crystal, symmetry, system, measured, theory, remark, result
AgGeP, R3m, -, -, HSE06 hybrid DFT, -, computed electronic band gap 1.35 eV
Sc2Ti4C3, C2/m, -, -, DFT (PBEsol), -, bulk elastic modulus 117 GPa
MnK2Cl4Br2, I4/mmm, (001) in-plane biaxial strain of +1.2%, -, EV93, -, net magnetic moment μ 0.33 Bohr magnetons per atom
Al3Mn4Ge, P4/mmm, -, -, AM05, -, computed electronic band gap 0.00 eV
Pb2Ag2S3, C2/m, in the Na2Pb2S3 lattice, -, DFT-LDA, -, "computed direct gap E_g,dir 0.578 eV"
PbSi2CGe2, P3m1, -, -, r2SCAN meta-GGA, -, density of states within about 0.2 eV of the Fermi energy 0.046 states/eV per atom
tetradymite-type Sb2SeTe2, -, under 1 GPa pressure, "Sb2SeTe2 (rhombohedral tetradymite-type, R-3m) at ambient pressure: highest zone-centre phonon = 168 cm⁻¹ (300 K, polarised micro-Raman)", r²SCAN+D3(BJ), without LO-TO splitting, maximum zone-center phonon frequency (no LO-TO splitting) 187 cm^-1
Cu2Ca2AsSb, P-6m2, (10-10) in-plane biaxial strain of +2.4%, -, r²SCAN+SOC, -, density of states within about 0.2 eV of the Fermi energy 0.147 states/eV per atom; strain energy 9.154 meV/atom; average of the two in-plane principal stresses (tension taken as positive) 2.732 GPa
MgCd4Se5, I-4m2, -, -, DFT (PBEsol), -, lowest zone-center optical phonon frequency (negative if imaginary) 34.15 cm^-1
Sn2NbHf3, Amm2, -, -, DFT (PBEsol), doubtful: it relaxed to a cell whose proportions differ from the given one's by over 8%, ΔH_f -0.30 eV/atom
Sc3ZnAl2, P4/mmm, -, -, r2SCAN meta-GGA, -, unit-cell parameter a 3.313 Å; lattice parameter c 10.37 Å; theoretical density 3.710 g/cm³; average nearest-neighbour interatomic distance 2.899 Å; mean nearest-neighbour (NN) distance of aluminum for a coordination number of 14 3.120 Å
Co2LaSiAs, I4mm, -, -, r2SCAN meta-GGA, without LO-TO splitting, maximum zone-center phonon frequency (no LO-TO splitting) 365 cm^-1